DFT results

LuO2 (C2/m)
functional: HSE06
calculated minimum direct energy gap: 6.081 eV

(010) Pb4S4SeSn surface (Imm2), 5.9 Å thick film
functional: r2SCAN
calculated minimum direct energy gap: 1.731 eV

(11-20) Br6LiRb2Rh surface (P-3m1), 7.3 Å thick film
functional: HSE06
calculated minimum direct energy gap: 3.208 eV

In2GaPSb2 (I-4m2), (100) surface, 10.9 Å film
functional: HISS
calculated minimum direct energy gap: 1.230 eV

F4MgPd (Cmmm)
functional: HSE06
remark: doubtful
calculated minimum direct energy gap: 1.018 eV

(110) GeN2Zn surface (I-42d), 4.8 Å thick film
functional: HSEsol
calculated minimum direct energy gap: 2.575 eV
measured: bulk GeN2Zn (beta-NaFeO2-type orthorhombic, Pna21): band gap = 3.4 eV (powder, UV-vis diffuse reflectance)

BaO (P63/mmc)
functional: HSEsol
calculated minimum direct energy gap: 3.384 eV
measured: BaO (NaCl type, Fm-3m): smallest direct gap = 3.98 eV (single crystal, 2 K, direct gap at X point)

Cl6GeScTl (P312)
functional: HSEsol
calculated minimum direct energy gap: 4.392 eV

(11-20) Br6GeScTl surface (P312), 3.5 Å thick film
functional: r2SCAN
calculated minimum direct energy gap: 2.989 eV

(110) In3P2Sb surface (Cmc21), 8.4 Å thick film
functional: HISS+SOC
calculated minimum direct energy gap: 2.073 eV

(11-20) S2SeTe2Zn5 surface (R3m), 6.0 Å thick film
functional: HSE06
calculated minimum direct energy gap: 2.987 eV

RhTeBr (P3m1)
functional: r2SCAN
calculated minimum direct energy gap: 1.427 eV

(100) Li2RaSe4Sn surface (I-42m), 3.6 Å thick film
functional: r2SCAN
calculated minimum direct energy gap: 2.232 eV

Ge4SSe3 (P21/m)
functional: HSE06
calculated minimum direct energy gap: 1.549 eV
orientationally averaged effective hole mass (harmonic average): 0.444 m₀

(010) IrP2 surface (P21/c), 11.6 Å thick film
functional: HSE06
calculated minimum direct energy gap: 0.749 eV

(100) ClIRb surface (P-1), 4.6 Å thick film
functional: HSE06
calculated minimum direct energy gap: 3.041 eV

RuSbAs (P21/c), (010) surface, 6.4 Å film
functional: HSEsol
calculated minimum direct energy gap: 0.587 eV

O3Y2, (001)-oriented slab, slab thickness of about 13 Å
functional: PBEsol
calculated minimum direct energy gap: 2.627 eV

(100) Br4Fr5I surface (Immm), 7.9 Å thick film
functional: HSEsol
calculated minimum direct energy gap: 4.063 eV

YClBr2 (C2/m), sheet, 2 layers
functional: rVV10
calculated minimum direct energy gap: 3.815 eV

Mo5Se9Te (Cm), freestanding sheet, 2 ML
functional: rev-vdW-DF2
calculated minimum direct energy gap: 1.233 eV
measured: MoSe1.8Te0.2 (alloy, P63/mmc): optical gap = 1.49 eV (1 layer, photoluminescence peak)

(11-20) Cl6LiPbRb surface (P312), 9.9 Å thick film
functional: HSE06
calculated minimum direct energy gap: 1.559 eV

(010) O3RuV surface (P-1), 4.2 Å thick film
functional: r2SCAN
calculated minimum direct energy gap: 0.410 eV

(100) Cd2MgS3 surface (Cmc21), 6.1 Å thick film
functional: r2SCAN
calculated minimum direct energy gap: 2.914 eV